Computed values

compound & symmetry & case & method & remark & result & expt. \\
\hline
BiInZr$_4$ & Cmmm, #65 & (100) plane strained biaxially by +2% & DFT-r2SCAN & - & calculated band gap 0.00 eV & - \\
Al$_2$Pt$_4$MnNb & P4/mmm, #123 & - & PBEsol+DMFT & not the ground state & largest lasting moment of a d shell in the paramagnet 3.635 μB; largest instantaneous moment of a d shell 3.768 μB & - \\
IrBr2I2 & Cmmm & - & rev-vdW-DF2 & - & calculated band gap 0.00 eV & - \\
Fe$_4$UB & P6/mmm, #191 & - & DFT (LDA) & doubtful & density of states within about 0.4 eV of the Fermi level 1.453 states/eV per atom; spin polarisation near the Fermi level -16.89 %; largest spin moment on one atom 1.152 μB & - \\
Al$_5$NAs$_2$P$_2$ & R3m, #160 & - & DFT-r2SCAN & - & calculated smallest direct gap 0.413 eV & - \\
In3Al2GaN5Sb & Cm & - & DFT-r2SCAN & - & volume 16.1 Å³/atom & - \\
Al$_2$Pd$_2$La & P4/nmm, #129 & under biaxial strain of +1.5% in the (001) plane, other dimensions fixed & PET-OMAD-S (machine-learned potential) & without LO-TO splitting & highest zone-center phonon frequency 280 cm-1 & - \\
BeAg2PbS4 & I-42m & - & DFT-r2SCAN & - & formation energy -0.40 eV/atom & - \\
2H delafossite copper(I) gallium oxide & - & uniaxial strain ε = +2% along [0001] & MACE-MPA-0 (machine-learned potential) & - & volume 11.6 Å³/atom & unstrained CuGaO2 (R-3m): volume 11.32 Å³/atom (diffraction) \\
RhCuZrMg & P$\bar{4}$2m, #111 & - & DFT-r2SCAN & - & bulk modulus 121 GPa & - \\
InGaS3 & Cmc21 & +1% uniaxial strain along [001] & r²SCAN+D3(BJ) & - & volume 22.4 Å³/atom & - \\
antiperovskite Ba3SnO & Pm-3m & +2.4% biaxial strain in the (110) plane & MACE-MPA-0 (machine-learned potential) & - & volume 34.3 Å³/atom & unstrained Ba3SnO (Pm-3m): volume 32.34 Å³/atom (diffraction) \\